How well do first-principles methods describe Ca3Be2TiSi2As6O20 (P-3c1)?

Volume: calculated: DFT-r2SCAN 13.5 Å³/atom | expt.: 13.45 Å³/atom (diffraction)